Ba1 La1 Mg2 (No. 225) was studied in LDA, where its N(E) within ~0.2 eV of E_F equals 1.077 states/eV per atom and its mean carrier speed at the Fermi energy equals 3.354 10⁵ m/s.

Within rMGGAC, SeS (P1) (+1% biaxial strain in the (001) plane) is found to have a computed band gap E_g of 2.5 eV.

As1 Ba1 Pb1 (No. 11) (constrained to the BaSbAs lattice) was studied in r2SCAN, where its average nearest-neighbor distance equals 3.036 Å and its mean distance between the lead site and the 2 closest atoms equals 3.183 Å.

Ag1 Mg1 Rb1 Te2 (No. 119) was studied in PBEsol, where its cell volume per atom equals 31 Å³/atom.

Sc1 Se3 (No. 63) (uniaxial [010] strain of +2.4%) was studied in rev-vdW-DF2, where its N(E) within ~0.2 eV of E_F equals 0.198 states/eV per atom, its strain-induced change in total energy equals 1.826 meV per atom and its axial stress under uniaxial loading (tensile positive) equals 1.273 GPa.

Pt3 Y1 (No. 221) (constrained to the YSn₃ lattice) was studied in LDA (VWN) (remark: doubtful), where its mean carrier speed at the Fermi energy equals 2.837 10⁵ m/s.

Cd3 Pb1 Se1 Te3 (No. 25) was studied in r2SCAN, where its electron effective mass equals 0.27 m₀.

Mn1 Pd4 Ti3 (No. 123) was studied in PET-OMat-S (machine-learned potential), where its bulk modulus equals 156 GPa.

Zr3AlTe (Cmcm) was studied in LDA, where its cell volume per atom equals 23 Å³/atom.

Within HISS, ZrGa (Cmcm) (on the lattice of ZrSi) is found to have a computed band gap E_g of 0.0 eV.

Cd1 Ga2 N2 O4 Zn3 (No. 1) was studied in r2SCAN, where its hole conductivity effective mass (directional harmonic mean) equals 0.521 m₀.

Er3 Ga1 O1 (No. 221) was studied in PBEsol, where its formation energy from the elements equals -1.6 eV per atom.

Al1 Sb1 Se4 (No. 12) was studied in PBEsol, where its N(E) within ~0.2 eV of E_F equals 0.414 states/eV per atom.

SbCl5 (P21/c) was studied in rVV10, where its formation energy from the elements equals -0.8 eV per atom.

Within HSE06, Cd4 Se5 Zn1 (No. 82) is found to have a lattice parameter a of 9.566 Å, a cell length c of 6.057 Å, a density of 5.452 g cm⁻³, an average nearest-neighbor distance of 2.566 Å, a minimum first-shell distance around Zn of 2.480 Å and a longest center-to-vertex distance in the Zn coordination polyhedron of 2.480 Å.

Within CHGNet 0.3.0 (machine-learned potential), Ti2NiF9 (P-3m1) is found to have a cell volume per atom of 15 Å³/atom.

Eu1 Rb1 Se2 (No. 166) was studied in PBEsol, where its cell volume per atom equals 31 Å³/atom.

Within PBEsol+DMFT, Ag1 Cl4 Cu2 (No. 111) (pressurized to 2 GPa) is found to have a largest long-lived d-shell local moment in the paramagnetic state of 0.007 μ_B, a highest instantaneous on-site magnetic moment of the d electrons of 0.161 μ_B and a quasiparticle mass enhancement factor m*/m_b of 1.000.

Within PBEsol, Pt1 Ti1 (No. 198) is found to have a cell volume per atom of 16 Å³/atom. Measurements on Pt1 Ti1 (Pm-3m) find a volume of 16.26 Å³/atom (diffraction).

Ag4 Co1 Cu5 (No. 156) was studied in PBEsol+DMFT, where its largest long-lived d-shell local moment in the paramagnetic state equals 1.725 μ_B and its highest instantaneous on-site magnetic moment of the d electrons equals 1.932 μ_B.

Within PBEsol, Mn1 Mo5 Pt4 (No. 123) is found to have a formation energy from the elements of -0.2 eV per atom.

Mg1 Mo1 O6 Pb2 (No. 12) was studied in PBE0, where its computed band gap E_g equals 2.8 eV.

Within PET-OMat-S (machine-learned potential), Ni4 Pd1 Sr1 (No. 187) is found to have a C44 of 57.86 GPa, a Poisson's ratio from the Hill-averaged bulk and shear moduli of 0.295, a polycrystalline longitudinal sound velocity of 4.801 km/s, a S-wave velocity of the polycrystalline material of 2.587 km/s and a Debye temperature (elastic) of 345.4 K.

C3 Hf1 Ta2 V1 (No. 160) ((0001) biaxial strain, ε_∥ = +2%, ε_⊥ = 0) was studied in PBEsol, where its computed band gap E_g equals 0.0 eV.